- In₄ScAlN₆ (space group P3m1, no. 156): PET-MAD-S 1.6 (machine-learned potential) volume 14.5 Å³/atom
- gamma-Sn₃N₄: revPBE+D3(BJ) volume 13.4 Å³/atom
- Ge2STe (space group Cm): r2SCAN meta-GGA volume 24.8 Å³/atom
- HfSnSi (space group Fdd2, no. 43), at p = 1.5 GPa: PET-MAD-S 1.6 (machine-learned potential) volume 18.8 Å³/atom
- La2ScAlO6 (space group I4/m), +0.5% biaxial strain in the (100) plane: PET-MAD-S 1.6 (machine-learned potential) volume 12.0 Å³/atom
- TiSi (space group Cmmm, no. 65), [001] axis strained uniaxially by +0.8%: DFT (PBE) volume 14.7 Å³/atom
- zincblende HgSe (space group F4̄3m, no. 216), biaxial ε∥ = +3%, (001) plane: DFT (PBEsol) volume 29.2 Å³/atom [experimental value: unstrained HgSe (F-43m): volume 28.07 Å³/atom (diffraction)]
- ZrSn₃S₈ (space group R3̄m, no. 166), biaxial ε∥ = +1.5%, (0001) plane: DFT (PBEsol) volume 23.6 Å³/atom
- TaRu2IrO8 (space group Imm2), at 10 GPa: DFT (PBEsol) volume 10.4 Å³/atom
- NbCo₂ (space group Fd3̄m, no. 227): DFT (PBEsol) volume 12.2 Å³/atom [experimental value: volume 12.95 Å³/atom (diffraction)]
- RbC₈ (space group P6/mmm, no. 191), biaxial ε∥ = +1.5%, (0001) plane: CHGNet 0.3.0 (machine-learned potential) (remark: doubtful: it relaxed to a cell whose proportions differ from the given one's by over 8%) volume 15.5 Å³/atom
- In₂PSb (space group R3m, no. 160), biaxial ε∥ = -0.8%, (112̄0) plane: PET-OMAD-S (machine-learned potential) volume 29.5 Å³/atom
- LiBr (space group I4/mmm, no. 139): rev-vdW-DF2 volume 24.4 Å³/atom [experimental value: LiBr (Fm-3m): volume 20.81 Å³/atom (diffraction)]
- Pb₂STe (space group P4/mmm, no. 123): PET-MAD-S 1.6 (machine-learned potential) volume 31.1 Å³/atom
- Mg₃ZnO₄ (space group Pmm2, no. 25), biaxial ε∥ = +1.5%, (010) plane: DFT (PBEsol) volume 11.3 Å³/atom
- C15 HfZn2 (space group Fd-3m): r2SCAN meta-GGA volume 16.1 Å³/atom [experimental value: volume 16.34 Å³/atom (diffraction)]
- TiAl (space group P6̄m2, no. 187): DFT (PBEsol) volume 16.3 Å³/atom
- CoNi₃Si₈ (space group Cmmm, no. 65), [010] axis strained uniaxially by +3%: GFN1-xTB (tight binding) volume 14.6 Å³/atom
- face-centered cubic Pt: GFN1-xTB (tight binding) volume 17.3 Å³/atom [experimental value: volume 15.08 Å³/atom (diffraction)]
- Cu (space group Fm3̄m, no. 225), biaxial ε∥ = -3%, (110) plane: DFT (PBE) volume 11.7 Å³/atom [experimental value: unstrained Cu (Fm-3m): volume 11.60 Å³/atom (diffraction)]
- BeCd₃O₄ (space group Cm, no. 8): DFT-LDA volume 12.8 Å³/atom
- SiGeO₄ (space group Cmmm, no. 65): revPBE volume 9.1 Å³/atom
- LaYGa₂O₆ (space group R32, no. 155), at p = 15 GPa: DFT (PBE) volume 10.9 Å³/atom
- tetragonal BaTiO3 (space group P4mm): MACE-MPA-0 (machine-learned potential) volume 13.4 Å³/atom [experimental value: volume 12.81 Å³/atom (298 K, diffraction)]
- BaCaTi₂O₆ (space group I4̄2m, no. 121), biaxial ε∥ = +3.6%, (100) plane: r2SCAN meta-GGA volume 12.6 Å³/atom
- In₃Ga₂AlN₆ (space group P3m1, no. 156): PET-MAD-S 1.6+D3(BJ) (machine-learned potential) volume 13.2 Å³/atom
- InN (space group P6₃/mmc, no. 194): GFN1-xTB (tight binding) volume 15.2 Å³/atom [experimental value: InN (P63mc): volume 15.39 Å³/atom (diffraction)]
- chalcopyrite CuGaSe₂, at p = 6 GPa: DFT (PBE) volume 21.6 Å³/atom [experimental value: CuGaSe2 (I-42d) at ambient pressure: volume 21.76 Å³/atom (293 K, diffraction)]
- Föppl-structure LiO, biaxial ε∥ = -1.5%, (0001) plane: PET-OMat-S (machine-learned potential) volume 8.0 Å³/atom [experimental value: unstrained LiO (P63/mmc): volume 8.47 Å³/atom (diffraction)]
- ZnInAlO₄ (space group Imma, no. 74): DFT (PBE) volume 11.5 Å³/atom
- Sb₂Te₃ (space group R3̄m, no. 166), at p = 3 GPa: PBE+D3(BJ) volume 29.4 Å³/atom [experimental value: Sb2Te3 (R-3m) at ambient pressure: volume 31.97 Å³/atom (302 K, diffraction)]
- MgSn₃O₄ (space group P4mm, no. 99): PBE+D3(BJ) volume 17.3 Å³/atom